Co3Pt4Cu (P4/mmm) by PBEsol => isotropic aggregate VS 2.620 km s⁻¹, Debye temperature derived from elastic moduli 370.2 K
Cd3STe2 (Imm2, No. 44), on the lattice of Hg3STe2 by PBEsol => isotropic aggregate VS 1.667 km s⁻¹, Debye temperature derived from elastic moduli 176.8 K
FeIr4Al3 (P4/mmm) by PBEsol => isotropic aggregate VS 2.873 km s⁻¹, Debye temperature derived from elastic moduli 403.0 K
AgInSe2 (Amm2) by PET-OMat-S (machine-learned potential) => isotropic aggregate VS 1.448 km s⁻¹, Debye temperature derived from elastic moduli 157.7 K [observed: AgInSe2 (chalcopyrite, I-42d): Debye temperature 138 K (single crystal); AgInSe2 (tetragonal chalcopyrite, I-42d): transverse speed of sound 1.515 km/s (ceramic, ultrasonic resonance interference)]
Ir2CoNiAl4 (P4mm, No. 99) by r2SCAN => isotropic aggregate VS 3.479 km s⁻¹, Debye temperature derived from elastic moduli 494.9 K
HgIn2PbI3Cl (P-1, No. 2), P1 order with 47% unlike pairs by MACE-MPA-0 (machine-learned potential) => isotropic aggregate VS 0.948 km s⁻¹, Debye temperature derived from elastic moduli 92.14 K
MnAgTl2Te4 (I-42m) by r2SCAN => isotropic aggregate VS 1.153 km s⁻¹, Debye temperature derived from elastic moduli 117.5 K
HfNbCS (P3m1, No. 156) by MACE-MPA-0 (machine-learned potential) => isotropic aggregate VS 3.437 km s⁻¹, Debye temperature derived from elastic moduli 468.1 K
Nb2Pd (Fmmm, No. 69) by r2SCAN => isotropic aggregate VS 2.615 km s⁻¹, Debye temperature derived from elastic moduli 341.8 K
EuAuTeF (P4/nmm) by PBEsol => isotropic aggregate VS 1.173 km s⁻¹, Debye temperature derived from elastic moduli 143.7 K
RuMn (P4/mmm) by PBEsol => isotropic aggregate VS 3.927 km s⁻¹, Debye temperature derived from elastic moduli 563.0 K
ordered Mg0.25Zn0.75Se0.5Te0.5 (Pmm2, No. 25) by PBEsol => isotropic aggregate VS 2.047 km s⁻¹, Debye temperature derived from elastic moduli 229.9 K